VMo3Se4Te4 [Pm]; r²SCAN+rVV10; cell volume per atom: 23 Å³ per atom
HgAg2GeO4 [Ama2]; r2SCAN meta-GGA; cell volume per atom: 15 Å³ per atom
WTa2HfO10 [P4], at a pressure of 10 GPa; DFT (PBEsol); cell volume per atom: 12 Å³ per atom
In4Y2O9 [Cm], +1% isotropic strain within the (001) plane; r2SCAN meta-GGA; cell volume per atom: 13 Å³ per atom
TaBiSr2O6 [Fm-3m]; MACE-MPA-0 (machine-learned potential); cell volume per atom: 16 Å³ per atom
In2Ba3As2P2 [Cm], +0.75% isotropic strain within the (001) plane; r2SCAN meta-GGA; cell volume per atom: 31 Å³ per atom
CoRuMo2 [P4/mmm]; vdW-DF-cx; cell volume per atom: 14 Å³ per atom
CO2 [P4_2/mnm], initialized in the P42/mnm phase; MACE-MPA-0+D3(BJ) (machine-learned potential) (remark: doubtful: it relaxed to a cell whose proportions differ from the given one's by over 8%); cell volume per atom: 17 Å³ per atom; vs lab value: CO2 (Pa-3): volume 14.82 Å³/atom (150 K, diffraction)
GaZr4B [P4/mcc], at a pressure of 5 GPa; r2SCAN meta-GGA; cell volume per atom: 18 Å³ per atom
SiO2 [P6222], +2.4% uniaxial strain along [0001]; HSE06 hybrid DFT; cell volume per atom: 14 Å³ per atom; vs lab value: unstrained SiO2 (P6222): volume 13.23 Å³/atom (diffraction)
PbGe9 [I-4m2], +1% isotropic strain within the (100) plane; r2SCAN meta-GGA; cell volume per atom: 25 Å³ per atom
SnFe4Hf3 [R-3m]; r2SCAN meta-GGA; cell volume per atom: 15 Å³ per atom
Au3In [Pmmn], +1.5% biaxial strain in the (001) plane; DFT (PBEsol); cell volume per atom: 18 Å³ per atom; vs lab value: unstrained Au3In (Pmmn): volume 17.98 Å³/atom (diffraction)
Co2SiGe [Cm]; MACE-MPA-0 (machine-learned potential); cell volume per atom: 13 Å³ per atom
HgRbNO3Cl2 [P6_3/mmc]; DFT (PBEsol); cell volume per atom: 21 Å³ per atom
L10 FePt [P4/mmm]; MACE-MPA-0 (machine-learned potential); cell volume per atom: 14 Å³ per atom; vs lab value: volume 13.80 Å³/atom (diffraction)